First-principles data

Q: What does PBE+D3(BJ) give for TaW3S8 (#25) (-1% biaxial strain parallel to (010))?
A: The electronic density of states near the Fermi level (within about 0.4 eV) is 0.223 states/eV per atom, the strain energy E_s is 3.275 meV/atom and the average in-plane stress (σ_xx + σ_yy)/2 (tensile > 0) is -2.973 GPa.

Task: estimate the PET-OMat-S (machine-learned potential) result for rock-salt HfN (+2.4% biaxial strain parallel to (001), zero out-of-plane strain) (remark: without LO-TO splitting).
Answer: top zone-centre optical mode 467 cm-1

Q: What does revPBE+D3(BJ) give for CuPt-ordered InGaSb2 (R3m)?
A: The volume per atom is 32.1 Å³/atom.

Q: What does r2SCAN+rVV10 give for GaInN2 (P-62m)?
A: The theoretical density is 5.216 g/cc, the average nearest-neighbor distance is 1.896 angstrom, the lattice parameter along the a axis is 5.839 angstrom, the c-axis length is 6.874 angstrom and the In-site bond length averaged over the 3 nearest neighbours is 2.045 angstrom.

Task: estimate the HSE06@PBE result for KSrCO3F (#187) (+1% biaxial strain parallel to (0001)).
Answer: calculated lowest direct band-gap energy E_dir 5.803 eV
When unstrained KSrCO3F (P-6m2) is measured, the optical gap is 6.36 eV (single crystal, UV transmission cut-off wavelength).

Task: estimate the HSE result for a 2D sheet of GeBiSbTe4 (uniaxial ΔL/L_0 = -1% along the in-plane direction orthogonal to a shortest lattice vector).
Answer: calculated lowest direct band-gap energy E_dir 0.816 eV

Q: What does GGA-PBEsol give for zinc-blende Si0.5Ge0.5?
A: The lattice parameter along the a axis is 5.538 angstrom, the theoretical density is 3.939 g/cc, the average nearest-neighbor distance is 2.398 angstrom, the d_min(Ge–first shell) is 2.398 angstrom and the maximum distance from Ge to its first-shell neighbors is 2.398 angstrom.

Q: What does GGA-PBEsol give for Al3SbAs2 (#156) (+6.75% [11-20]/[1-100] shear strain)?
A: The strain energy E_s is 13.53 meV/atom and the shearing stress (τ) is 2.571 GPa.

Task: estimate the GLLB-SC result for ordered Ti0.5Hf0.5O2 (#65) (-0.8% biaxial strain parallel to (001)).
Answer: m_e* 1.23 m_0

Q: What does PBEsol+U give for Ba2TiSnO6 (#38) (uniaxial strain ∥ [001]: +1.6%) (remark: doubtful)?
A: The orientationally averaged effective hole mass (harmonic average) is 1.091 m_0.

Task: estimate the GGA-PBEsol result for antifluorite K2Se (#225).
Answer: polycrystalline shear modulus in the Voigt-Reuss-Hill approximation 8.75 GPa, VRH-averaged elastic modulus E 22.50 GPa, elastic stiffness constant C11 30.81 GPa, elastic stiffness constant C12 10.80 GPa and elastic stiffness constant C44 8.00 GPa

Task: estimate the SevenNet-0 (machine-learned potential) result for RuCo2NiSi8 (Cm) (+4.5% shear strain between [001] and [010]) (remark: doubtful: it relaxed to a cell whose proportions differ from the given one's by over 8%).
Answer: strain energy E_s 1.833 meV/atom and shearing stress (τ) 1.001 GPa

Q: What does GGA-PBEsol give for ordered InGa0.5Al0.5O3 (#187) (+1% biaxial strain parallel to (11-20))?
A: The strain energy E_s is 1.825 meV/atom and the average in-plane stress (σ_xx + σ_yy)/2 (tensile > 0) is 2.839 GPa.

Task: estimate the HSE06@PBE result for InGa3Al2N6 (#115) (-2.25% biaxial strain parallel to (110)).
Answer: calculated E_g 2.57 eV

Q: What does GGA-PBEsol give for Mg2ScTa (#25) (-2% biaxial strain parallel to (001))?
A: The volume per atom is 19.8 Å³/atom.

Q: What does GGA-PBE give for TiMoN2 (#156)?
A: The electronic density of states near the Fermi level (within about 0.4 eV) is 0.452 states/eV per atom and the total energy with respect to the P-6m2 configuration with 12% unlike-atom pairs is -0.447 meV/atom.

Q: What does r²SCAN give for PdAuSn8 (C222) (-2.25% biaxial strain in the (001) plane)?
A: The lattice parameter along the a axis is 6.353 angstrom, the lattice constant b is 11.43 angstrom, the c-axis length is 6.639 angstrom, the theoretical density is 8.636 g/cc, the average nearest-neighbor distance is 2.800 angstrom and the d_min(Pd–first shell) is 2.782 angstrom.

Task: estimate the RPBE result for ScCo6Ge6 (#191).
Answer: electronic density of states near the Fermi level (within about 0.4 eV) 0.715 states/eV per atom

Task: estimate the optB86b-vdW result for a 2D sheet of GeSe.
Answer: E_vac − E_CBM 3.51 eV

Task: estimate the MACE-MPA-0 (machine-learned potential) result for ilmenite-type AgSbO3.
Answer: volume per atom 14.3 Å³/atom
In the lab, AgSbO3 (Fd-3m) shows a volume of 13.44 Å³/atom (298 K, diffraction).

Task: estimate the PBE+U result for Sr4ZrCr3O12 (Cmmm).
Answer: E_f -2.84 eV/atom

Q: What does GGA-PBEsol give for InBPSb (R3m)?
A: The elastic stiffness constant C13 is 36.46 GPa, the elastic stiffness constant C33 is 183.6 GPa, the elastic stiffness constant C44 is 36.84 GPa, the ν_VRH is 0.249, the empirical Vickers hardness estimate is 6.983 GPa and the longitudinal sound speed in the polycrystalline material is 5.082 km s⁻¹.

Q: What does GGA-PBEsol give for Mg3ZnO4 (Imm2) (+1% uniaxial strain along [100])?
A: The calculated lowest direct band-gap energy E_dir is 2.728 eV.

Task: estimate the GGA-PBEsol result for a 2D sheet of HfSnS4 (ε = +4.5% along the shortest lattice translation, zero transverse strain).
Answer: calculated lowest direct band-gap energy E_dir 0.706 eV